crystal; space group; functional; remark; result; experimental value
Sm2ZnAl; Cmmm; DFT-LDA; -; net magnetic moment μ 2.97 Bohr magnetons per atom; -
fcc gold; -; MACE-MPA-0 (machine-learned potential); -; volume 18.1 Å3/atom; volume = 16.88 Å³/atom (293 K, diffraction)
Hf2SnS4Te2; Cm; r²SCAN-L; -; density of states N(E) averaged over approximately EF ± 0.4 eV 0.197 states/eV per atom; -
CaSnTe2; P4/mmm; SG4; doubtful: the cell and its end members may not have kept one structure; ΔE_mix vs. Fm-3m SnTe and Fm-3m CaTe 23.39 meV/atom; -